First-principles data

compound, symmetry, system, experiment, theory, remark, result
Mg3Co2Ga7, C2/c, -, "a = 9.087, b = 9.46, c = 9.436 Å (single crystal, single-crystal X-ray diffraction, on the paper's own axes)", DFT (PBE), -, "cell parameter a 9.113 Å; lattice parameter b 9.475 Å; cell parameter along the c axis 9.381 Å; ∠(a, c) of the conventional cell 93.40 deg"
β-Ge3N4, -, input structure in space group P63/m, -, DFT (PBE), -, calculated electronic band gap 1.87 eV
KLaTi2O6, P4/mmm, -, -, DFT-LDA, -, calculated smallest direct gap 2.032 eV
orthorhombic AlB2N3, #42, at 1.5 GPa, -, rev-vdW-DF2, -, cell parameter a 2.677 Å; lattice parameter b 6.476 Å; cell parameter along the c axis 14.31 Å; calculated density 2.427 g/cm3; average distance from each atom to its closest neighbor 1.495 Å; minimum first-shell coordination distance d_min of B 1.428 Å
ZnCdGa4Se8, C2, -, -, DFT (PBE), doubtful, mh* (harmonic average over directions) 0.646 m_e
monoclinic RhCoAl2, #12, -, -, PW91, not the ground state, formation energy -0.47 eV/atom
Pb3SSe2, C2/m, +3.6% biaxial strain in the (001) plane, -, DFT (PBEsol), doubtful: it relaxed to a cell whose proportions differ from the given one's by over 8%, energy difference ΔE with respect to the unstrained lattice 16.28 meV atom⁻¹; direction-averaged in-plane stress σip (positive for tension) 2.530 GPa
AgSbBr4, -, freestanding sheet, -, DFT (PBEsol), -, electron band mass 0.41 m_e
monoclinic CaZnW2O8, #3, -, -, HSE06@PBE, -, calculated electronic band gap 5.08 eV
rhombohedral CrTiCAs, #160, -, -, SevenNet-l3i5 (machine-learned potential), -, formation energy -0.61 eV/atom
1T-HfSe2, P-3m1, -, -, DFT-LDA, -, elastic stiffness coefficient c44 15.56 GPa; ν_VRH 0.204
trigonal ScAlN2, #156, at 5 GPa, -, revPBE, -, mh* (harmonic average over directions) 2.116 m_e
rhombohedral Al2RuFeO6, #146, ε_biax = +0.75% in the (0001) plane, -, DFT (PBEsol), doubtful, DOS within ~0.2 eV of EF 0.756 states/eV per atom; spin polarization near EF -6.02 %; max. atomic spin moment ms 3.465 μ_B; energy difference ΔE with respect to the unstrained lattice 1.123 meV atom⁻¹; direction-averaged in-plane stress σip (positive for tension) 2.907 GPa
orthorhombic CuCdGa4Bi4, #21, at 4.5 GPa, -, DFT (PBEsol), -, lattice parameter b 11.84 Å; calculated density 9.389 g/cm3; average distance from each atom to its closest neighbor 2.707 Å
monoclinic PbGeSi2O8, #12, -, -, DFT-LDA, -, mh* (harmonic average over directions) 1.384 m_e
Hf3ZrN4, I4/mmm, -, -, PET-OMat-S (machine-learned potential), without LO-TO splitting, maximum zone-center phonon frequency (no LO-TO splitting) 498 cm-1